DFT results

formula	symmetry	method	isotropic shear modulus [GPa]	isotropic Young's modulus [GPa]	isotropic Poisson's ratio	elastic constant C11 [GPa]	elastic constant C12 [GPa]	elastic constant C13 [GPa]	expt.
AlB2-type TiB2	P6/mmm	B3LYP	256	576	0.127	662	79.4	99.1	shear modulus 238 GPa (typical polycrystalline ceramic, density 4.48 g/cm3), Young's modulus 570 GPa (ceramic, 298 K), Poisson's ratio 0.11 (298 K), C11 690 GPa (single crystal), C12 48.98 GPa (single crystal, 300 K), C13 95.25 GPa (single crystal, 300 K)